First-principles data

trigonal In4Cu7Co in P-3m1, #164; AM05; formation energy 0.06 eV/atom
tetragonal AlScLa2O6 in I4/m, #87, (001) biaxial strain, ε = +2%; DFT-PBE; energy relative to the unstrained cell 8.366 meV/atom; mean in-plane stress, positive in tension 5.248 GPa
rhombohedral Sc2CO in R3m, #160; WC; calculated smallest direct gap 1.077 eV
hexagonal Pt2Si in P63/mmc, #194, at 10 GPa; MACE-MPA-0 (machine-learned potential) (remark: doubtful: it relaxed to a cell whose proportions differ from the given one's by over 8%); volume 14.2 Å³/atom [measured: Pt2Si (I4/mmm) at ambient pressure: volume 15.49 Å³/atom (diffraction)]